{"compound": "chalcopyrite ZnSnP2", "space_group": "I-42d, no. 122", "system": "+3% (110) biaxial strain", "method": "PBEsol+D3", "strain energy [meV per atom]": 19.34, "average in-plane normal stress (+ tensile, − compressive) [GPa]": 4.510}
{"compound": "Rh3Ni", "space_group": "P63/mmc, no. 194", "method": "r²SCAN-L", "calculated VBM–CBM gap [eV]": 0.00}
{"compound": "CdSnAs2", "space_group": "Cm, no. 8", "method": "PET-MAD-S 1.6 (machine-learned potential)", "heat of formation [eV atom⁻¹]": -0.14, "expt.": "CdSnAs2 (I-42d): formation enthalpy -60.7 kJ/mol"}
{"compound": "Ti5NbNi6", "space_group": "Immm, no. 71", "method": "rVV10", "D(E) averaged from about 0.4 eV below to about 0.4 eV above E_F [states/eV per atom]": 1.012}
{"compound": "MgVIr4Ga2", "space_group": "P4/mmm, no. 123", "method": "MACE-MPA-0 (machine-learned potential)", "G_H [GPa]": 55.23, "VRH-averaged elastic modulus E [GPa]": 153.0, "C11 [GPa]": 342.0, "C12 [GPa]": 119.5, "C13 [GPa]": 210.9, "C33 [GPa]": 229.7}
{"compound": "EuCo4P3", "space_group": "P4/mmm", "method": "DFT (r2SCAN)", "magnetization M [μB per atom]": 0.86}
{"compound": "GaB4P5", "space_group": "R3m, no. 160", "system": "-1.5% (0001) biaxial strain", "method": "DFT (r2SCAN)", "a-axis lattice constant [Å]": 3.269, "unit cell dimension c [Å]": 41.62, "theoretical density [g/cm³]": 3.464, "⟨d_NN⟩ [Å]": 1.991, "minimum first-shell distance around P [Å]": 1.957, "maximum first-shell bond length around phosphorus [Å]": 1.994}
{"compound": "ScICl", "space_group": "P1, no. 1", "system": "-0.75% (001) biaxial strain", "method": "r²SCAN+D3(BJ)", "maximum first-shell bond length around chlorine [Å]": 2.777, "strain perpendicular to the (001) plane [%]": 0.452}
{"compound": "PtPdGeSi", "space_group": "Pm", "system": "-1% uniaxial strain along [001]", "method": "DFT (r2SCAN)", "cell volume per atom [Å³/atom]": 15.6}
{"compound": "UCu2P2", "space_group": "P-3m1, no. 164", "system": "+0.75% (10-10) biaxial strain", "method": "DFT (r2SCAN)", "magnetization M [μB per atom]": 0.40}
{"compound": "CoNi4Au3", "space_group": "Cmmm, no. 65", "method": "DFT-LDA", "cell volume per atom [Å³/atom]": 12.6}
{"compound": "Sc5As4Se", "space_group": "Immm, no. 71", "method": "SevenNet-l3i5 (machine-learned potential)", "cell volume per atom [Å³/atom]": 20.8}
{"compound": "Ba3GeS4", "space_group": "P4/mmm, no. 123", "method": "DFT-LDA", "photon energy at which the absorption coefficient reaches 10 μm⁻¹ [eV]": 1.817, "reflectivity R(λ = 589 nm) [%]": 37.72, "index of refraction n for 589 nm light": 3.577, "extinction coefficient k at 589 nm": 1.423, "index of refraction n for 193 nm light": 2.112, "extinction coefficient k at 193 nm": 1.789}
{"compound": "Cd2Si2PAs3", "space_group": "P1, no. 1", "system": "P1 configuration, 58% heteroatomic pairs", "method": "DFT (r2SCAN)", "heat of formation [eV atom⁻¹]": -0.11}
{"compound": "Sc5Fe4Cu", "space_group": "P4/mmm", "method": "DFT (PBEsol)", "heat of formation [eV atom⁻¹]": -0.12}
{"compound": "ScGe2", "space_group": "Cmcm, no. 63", "system": "-1.6% (001) biaxial strain", "method": "TM", "D(E) averaged from about 0.2 eV below to about 0.2 eV above E_F [states/eV per atom]": 0.375}
{"compound": "Ni4Cu3", "space_group": "I4/mmm, no. 139", "method": "DFT (PBEsol)", "theoretical density [g/cm³]": 9.338, "⟨d_NN⟩ [Å]": 2.399, "a-axis lattice constant [Å]": 2.834, "unit cell dimension c [Å]": 18.84, "Ni-site bond length averaged over the 14 nearest neighbours [Å]": 2.567}
{"compound": "Ti3Nb3Ir2", "space_group": "Pmm2", "method": "HISS", "D(E) averaged from about 0.2 eV below to about 0.2 eV above E_F [states/eV per atom]": 0.447}
{"compound": "C6H8O2", "space_group": "C2/c, no. 15", "system": "at 2 gigapascals", "method": "r²SCAN+D3(BJ)", "cell volume per atom [Å³/atom]": 7.8, "expt.": "C6H8O2 (C2/c) at ambient pressure: volume 9.31 Å³/atom (150 K, diffraction)"}
{"compound": "RbPaF6", "space_group": "Cmme, no. 67", "method": "rVV10", "remark": "doubtful", "electron band mass [m₀]": 7.86}
{"compound": "lacunar spinel Nb4GaS8", "method": "MACE-MPA-0 (machine-learned potential)", "heat of formation [eV atom⁻¹]": -1.02}
{"compound": "InGa4AlP6", "space_group": "Pmm2, no. 25", "system": "uniaxially strained by +1% along [001]", "method": "DFT (PBEsol)", "remark": "doubtful", "electron band mass [m₀]": 0.40}
{"compound": "Zr6PdBi2", "space_group": "P-62m, no. 189", "method": "DFT (r2SCAN)", "heat of formation [eV atom⁻¹]": -0.48}
{"compound": "Ca3Mn2FeO9", "space_group": "P3m1, no. 156", "system": "lattice fixed to that of Sr3Mn2FeO9", "method": "DFT (r2SCAN)", "D(E) averaged from about 0.4 eV below to about 0.4 eV above E_F [states/eV per atom]": 0.310, "spin polarization near the Fermi level [%]": 33.89, "largest local spin magnetic moment μ_spin [Bohr magnetons]": 3.315}